formula	space group	method	remark	result	expt.
Cu3Mg(OH)6Cl2	P-3m1, #164	r2SCAN+D3	-	spin moment of copper 0.70 μ_B	-
triclinic cupric tungstate	-	B3LYP	-	spin moment of copper 0.74 μ_B	ordered moment 0.67 μB (triclinic cuproscheelite, for Cu)
tolbachite (copper dichloride)	C2/m, #12	HSE06+D3	-	spin moment of copper 0.65 μ_B	ordered moment 0.5 μB (for Cu, at 2 K, by neutron diffraction, on a powder)
dolerophanite (copper(II) oxysulfate)	-	vdW-DF2	-	spin moment of copper 0.52 μ_B	ordered moment 0.86 μB (monoclinic dolerophanite, for Cu, 1.5 K, neutron powder diffraction)
chalcocyanite (cupric sulfate)	-	r2SCAN+D3	-	spin moment of copper 0.71 μ_B	ordered moment 0.8 μB (CuSO4 type, for Cu, neutron diffraction)
spinel CuV2S4	-	revPBE	-	spin moment of copper 0.00 μ_B; spin moment of vanadium 1.23 μ_B	-
orthorhombic copper metagermanate	Pmma, #51	r2SCANh	-	spin moment of copper 0.74 μ_B	-
SCOC (Sr2CuO2Cl2)	I4/mmm, #139	revPBE+D3	-	spin moment of copper 0.00 μ_B	ordered moment 0.34 μB (K2NiF4 type, single crystal, for Cu, 10 K, neutron diffraction)
lithium copper vanadate (LiCuVO4)	Imma, #74	B3LYP	-	spin moment of copper 0.72 μ_B	ordered moment 0.31 μB (for Cu, by neutron diffraction, on a single crystal)
Ba2Cu3O4Cl2	I4/mmm	SCAN	-	spin moment of copper 0.68 μ_B	ordered moment 0.58 μB (for Cu, 5 K, neutron powder diffraction)
green phase BaDy2CuO5	-	HSE06+D3	4f moments left out	spin moment of copper 0.71 μ_B	-
CuSiO3·H2O	R-3, #148	RPBE	-	spin moment of copper 0.60 μ_B	-